Computed values

## Pb2CdSnTe4 in R3m, No. 160, -1.5% uniaxial strain along [0001]
HSE06 results
remark: doubtful: the cell may not be fully relaxed
theoretical direct band gap: 0.917 eV
energy difference ΔE with respect to the unstrained lattice: 1.132 meV atom⁻¹

## LiAgBi2Se4 in P2/m
HSE06 results
theoretical direct band gap: 1.461 eV

## GaBPAs in R3m, No. 160, +2.4% biaxial strain in the (0001) plane, other dimensions held
GGA-PBEsol results
theoretical direct band gap: 0.929 eV

## SrNiSeO6 in P312, on the lattice of SrNiTeO6
HSE06 results
theoretical direct band gap: 2.886 eV

## LaSH in P-6m2, at 9 GPa
DD-r²SCANH results
theoretical direct band gap: 3.497 eV

## Zn2GeO4 (zinc orthogermanate) in R-3, No. 148, -3% uniaxial strain along [0001], other dimensions held
GGA-PBEsol results
theoretical direct band gap: 2.133 eV
measured: unstrained Zn2GeO4 (R-3): band gap = 4.68 eV

## ScInS2 in R-3m, No. 166
HSE06 results
theoretical direct band gap: 2.202 eV

## LuAgS2 in I4_1md, No. 109, at 3 GPa
HSE06 results
theoretical direct band gap: 3.330 eV
harmonic average of the effective mass of holes over crystal directions: 0.482 m_0

## ScPb2TaO6 in P4/mmm, No. 123, at 8 GPa
HSE06 results
theoretical direct band gap: 3.064 eV

## Bi2YS4I in C2/m
RS-DDH results
theoretical direct band gap: 1.905 eV

## Ca2AuO2Cl in R-3m, +1% biaxial strain in the (0001) plane
rSCAN results
theoretical direct band gap: 3.279 eV

## Pb3HgS4 in P-43m, No. 215
HSE06 results
theoretical direct band gap: 1.940 eV
harmonic average of the effective mass of holes over crystal directions: 0.775 m_0

## GaAl5P5As in P3m1
HSE06 results
theoretical direct band gap: 2.737 eV
harmonic average of the effective mass of holes over crystal directions: 0.383 m_0

## Ge2BiSbS6 in Cm, No. 8
HSE06 results
theoretical direct band gap: 1.193 eV

## ordered Sr0.5Ca0.5SO4 in R-3, No. 148
MVS results
theoretical direct band gap: 7.422 eV

## SO2 (sulfur(IV) oxide) in Aea2, No. 41, +1.6% uniaxial strain along [100]
r²SCAN+D3(BJ) results
theoretical direct band gap: 3.611 eV

## K2CAs2 in C2/m
HSE06 results
theoretical direct band gap: 2.169 eV
harmonic average of the effective mass of holes over crystal directions: 1.243 m_0

## N-niobia, -2% biaxial strain in the (001) plane
HSE06 results
theoretical direct band gap: 3.720 eV
energy difference ΔE with respect to the unstrained lattice: 15.08 meV atom⁻¹
half-trace of the in-plane stress tensor (compression negative): -8.648 GPa
measured: unstrained Nb2O5 (orthorhombic, Pbam): band gap = 3.5 eV

## chalcopyrite magnesium silicon arsenide in I-42d, No. 122, +1.5% shear strain between [100] and [001]
HSE06 results
theoretical direct band gap: 1.828 eV
median photon energy of the optical transitions: 5.074 eV
energy difference ΔE with respect to the unstrained lattice: 0.773 meV atom⁻¹
τ_shear: 0.709 GPa
measured: unstrained MgSiAs2 (I-42d): band gap = 1.83 eV

## AgCNSe in Pnnm, No. 58, on the lattice of AgCNS
HSE06 results
theoretical direct band gap: 3.101 eV
median photon energy of the optical transitions: 7.659 eV

## SnZnSe2 in P3m1, No. 156, at 4 GPa
evGW@r²SCAN results
theoretical direct band gap: 0.920 eV

## Mg2InVO6 in R3, No. 146
HSE06 results
theoretical direct band gap: 3.252 eV
harmonic average of the effective mass of holes over crystal directions: 1.271 m_0

## Mg3Zn3S4Te2 in P3m1
LC-ωPBE results
theoretical direct band gap: 5.845 eV

## 1T-TiS2 in P-3m1
HSE06+D3(BJ) results
theoretical direct band gap: 1.102 eV

## gurimite (barium orthovanadate), +0.5% uniaxial strain along [1-100]
GGA-PBEsol results
theoretical direct band gap: 3.882 eV
measured: unstrained Ba3V2O8 (R-3m): band gap = 3.57 eV (powder, UV-vis diffuse reflectance)

## ordered GeS0.25Se0.25Te0.5 in C2/m, No. 12
HSE06 results
theoretical direct band gap: 0.392 eV

## Ag4In4Se5S3 in P1
HSE06 results
theoretical direct band gap: 1.338 eV

## BeSnPAs in I2_12_12_1, No. 24
HSE12s results
theoretical direct band gap: 1.430 eV

## ZnSnGePAs in P1, No. 1
HSE03+SOC results
theoretical direct band gap: 0.506 eV

## ordered Zr0.5Ti0.5SeHBr in R3m, No. 160, -1.5% biaxial strain in the (0001) plane
evGW0@PBEsol results
theoretical direct band gap: 2.937 eV

## CuAlSeS in P-4, No. 81
HSE06 results
theoretical direct band gap: 2.754 eV

## ordered Ge0.75Si0.25 in P2_1/m, No. 11, -1% biaxial strain in the (001) plane
HSE06 results
theoretical direct band gap: 0.491 eV